DFT results

Formula	Space group	Case	Theory	Remark	Volume [Å³ per atom]	experimental value
AlBNP	P3m1	-	r2SCAN-L	-	11.4	-
Ba3Br2Cl4	Amm2	-	MACE-MPA-0+D3(BJ) (machine-learned potential)	-	31.5	-
Mg2Cd2Hg2Te5S	C2	-	PBEsol	-	32.0	-
A15 V3Sn	Pm-3n	-	r2SCAN+SOC	-	15.0	volume = 15.39 Å³/atom (diffraction)
InLaO3	P63/mmc	-1.2% equibiaxial strain in (0001)	r2SCAN	-	15.5	unstrained InLaO3 (Pnma): volume = 13.97 Å³/atom (295 K, diffraction)
Rb2PdF2I2	Pmm2	-	PBEsol	-	30.4	-
CsI6Rb2Y	R3	-	SOGGA	-	51.7	-
As3In4P	C2/m	-	GFN1-xTB (tight binding)	-	19.5	-
GaO4V	I-4	-	PBEsol	doubtful: two programs disagree under PBEsol	20.4	-
Hf2InS	R3m	-	SOGGA11	-	20.8	-
In2STe	Pmn21	-	PET-MAD-S 1.6 (machine-learned potential)	doubtful: it relaxed to a cell whose proportions differ from the given one's by over 8%	29.4	-
Cu2MgS4Sn	I-42m	-	vdW-DF3-opt2	-	20.7	-
AlO4W	Cmmm	-	PET-OMAD-S (machine-learned potential)	-	9.9	AlO4W (C2/m): volume = 9.78 Å³/atom (diffraction)
MgZrN2	I41/amd	-1% biaxial strain in the (001) plane	AM05	-	11.1	-
AlClS	P3m1	+0.5% uniaxial deformation along [1-100]	HSE06+D3	-	24.0	-
BiNa2O4Y	P2/m	external pressure of 5 GPa	OFR2	-	13.4	-
Ag2InGaO4	P-3m1	-	MACE-MPA-0+D3(BJ) (machine-learned potential)	-	13.6	-
In3MgSc2	P2/m	-	r2SCAN	-	22.2	-
PtTe	P42/mmc	-	SevenNet-0 (machine-learned potential)	doubtful: it relaxed to a cell whose proportions differ from the given one's by over 8%	26.6	PtTe (P63/mmc): volume = 19.93 Å³/atom (diffraction)
CuMgPtTi	F-43m	-	HSE12s	-	15.1	-
ScInAl2N4	P2/m	-	PBEsol	-	10.1	-
CaN4Sr	C2	-	HSE03	-	14.2	-
Co2MnSn	Fm-3m	-	PET-OMat-S (machine-learned potential)	-	13.4	volume = 13.57 Å³/atom (diffraction)
Mg3Zn2O5	R-3m	-1.6% biaxial strain in the (0001) plane	rigid-ion Morse (force field)	-	9.1	-
Hg2Ge2P3As	C2	-	mBEEF	-	22.8	-
TiAg5	P4/mmm	-	MACE-MPA-0 (machine-learned potential)	-	17.8	-
CsI3Mg	P63/mmc	-	HSE06	-	42.7	-
Hf2SSe5Zr	Cm	-2% equibiaxial strain in (001)	rVV10	-	24.7	-
chalcopyrite AgAlSe2	-	-	PBEsol+D3(BJ)	-	23.4	volume = 23.83 Å³/atom (diffraction)
Cs2Li2MgS4Zn	C222	-	HSE06	-	24.2	-
cobaltite (AsCoS)	-	-	SCAN0	-	14.2	volume = 14.49 Å³/atom (diffraction)
K2SrTa2O7	I4/mmm	at 9 GPa	PBEsol	-	13.3	K2SrTa2O7 (I4/mmm) at ambient pressure: volume = 14.42 Å³/atom (diffraction)